PBEsol predicts that trigonal HfMoCO (P3m1) has a formation energy per atom of -1.02 eV atom⁻¹.
PBE predicts that CaF2-type NiSi₂ (uniaxially strained by -1.5% along [001]) has a volume of 13.4 Å³/atom. Experiment gives unstrained NiSi2 (Fm-3m) a volume of 13.17 Å³/atom (diffraction).